Simulation summary

Sn$_{3}$V$_{2}$O$_{8}$ in C2, 2D form, 1 layer by LDA+U -> electron affinity 3.5 eV
CaHfO2F2 in R3m, (11-20) surface, 7.3 Å film by HSE06@PBE -> electron affinity 1.0 eV
CsRbAu2Se2, (010) film, about 11 Å thick (on the ordered crystal's own axes), with Ag for the outermost Rb by DFT-PBE -> electron affinity 3.5 eV
paraguanajuatite (Bi$_{2}$Se$_{3}$), 2D form, 1 layer by optB88-vdW -> electron affinity 5.2 eV
monoclinic KO3Cl in P21/m, (010) surface, 8.4 Å film by DFT-r2SCAN -> electron affinity 1.2 eV
PbZnO$_{2}$ in P4mm, 2D form, 4 layers by DFT-HSE06 (remark: doubtful) -> electron affinity 4.1 eV
CdZn3S4, (11-20) film, about 8 Å thick (on the ordered crystal's own axes), with Te for the outermost S by DFT-PBE -> electron affinity 3.7 eV
(010)-oriented SnSi$_{2}$Ge$_{3}$ surface in Imm2, 12.1 Å film, hydrogen-capped by PBE0@PBE -> electron affinity 3.0 eV
SnGeSb$_{4}$Te$_{8}$ in C2/m, 2D form, 2 layers by rev-vdW-DF2 -> electron affinity 4.4 eV
MoSSe in Pm, 2D form, 2 layers by PBE+D3(BJ) (remark: doubtful) -> electron affinity 4.3 eV
(110)-oriented zincblende SnGe surface, 4.4 Å film, hydrogen-capped by DFT-PBE -> electron affinity 3.5 eV
InSbSeTe$_{2}$ in R3m, 2D form, 3 layers by revPBE+D3(BJ) (remark: doubtful) -> electron affinity 4.8 eV
(110)-oriented ZnSe surface, 12.0 Å film by DFT-PBEsol -> electron affinity 4.0 eV [experiment: electron affinity 4.12 eV ((110) face, photoemission ionisation energy minus band gap)]
BaPbH6 in R-3m, (11-20) surface, 3.6 Å film by DFT-PBEsol -> electron affinity 3.6 eV
(10$\bar{1}$0)-oriented YF$_{3}$ surface in P$\bar{3}$m1, 6.8 Å film by PBE0@PBE -> electron affinity 1.0 eV
(100)-oriented HgMg$_{4}$Te$_{5}$ surface in I$\bar{4}$, 15.3 Å film by DFT-PBEsol -> electron affinity 4.8 eV
Ga4AlP5 in I-4m2, (100) surface, 5.8 Å film by DFT-r2SCAN -> electron affinity 5.1 eV
BiI3 in P-31m, sheet, 2 layers by optB86b-vdW -> electron affinity 4.2 eV
InGa2Sb3 in Imm2, (010) surface, 6.7 Å film by PBE+D3(BJ) -> electron affinity 4.5 eV
Sn2GeSSe5 in Cm, sheet, 1 layer by PBE+D3(BJ) (remark: doubtful) -> electron affinity 5.5 eV
4H-GaSe, 2D form, 3 layers by DFT (LDA) -> electron affinity 4.3 eV [experiment: GaSe (phase not stated): electron affinity 3.35 eV]
Li$_{3}$AlGa$_{2}$S$_{6}$ in C2, 2D form, 1 layer by r2SCAN+D3(BJ)-ATM -> electron affinity 4.1 eV
(11$\bar{2}$0)-oriented GaAlP$_{2}$ surface in R3m, 3.9 Å film by DFT-PBE -> electron affinity 3.7 eV
(010)-oriented marcasite-type FeSe$_{2}$ surface, 14.5 Å film by DFT-r2SCAN (remark: doubtful) -> electron affinity 4.9 eV
α-V2O5 in Pmmn, sheet, 2 layers by LDA+U -> electron affinity 6.7 eV [experiment: V2O5 (Pmmn): electron affinity 6.46 eV]
cerussite (PbCO$_{3}$), (001) surface, 4.3 Å film by HSE06@PBE -> electron affinity 2.1 eV
Ti2N2ClBr in R3m, sheet, 1 layer by PBE+D3(BJ) (remark: doubtful) -> electron affinity 5.2 eV
(11$\bar{2}$0)-oriented SiC$_{3}$ surface in R3m, 5.6 Å film by PBE+D3(BJ) -> electron affinity 4.5 eV
(11$\bar{2}$0)-oriented In$_{3}$Ga$_{2}$As$_{5}$ surface in Cm, 6.3 Å film by DFT-r2SCAN -> electron affinity 4.5 eV
(11$\bar{2}$0)-oriented InN surface, 5.3 Å film by DFT (LDA) -> electron affinity 5.1 eV [experiment: InN (P63mc): electron affinity 5.8 eV (approximate value)]
KSbS2 in C2/c, (001) surface, 14.8 Å film by DFT-PBE -> electron affinity 3.3 eV
Janus SnSSe, 2D form, 1 layer by HSE06@PBE (remark: doubtful) -> electron affinity 5.1 eV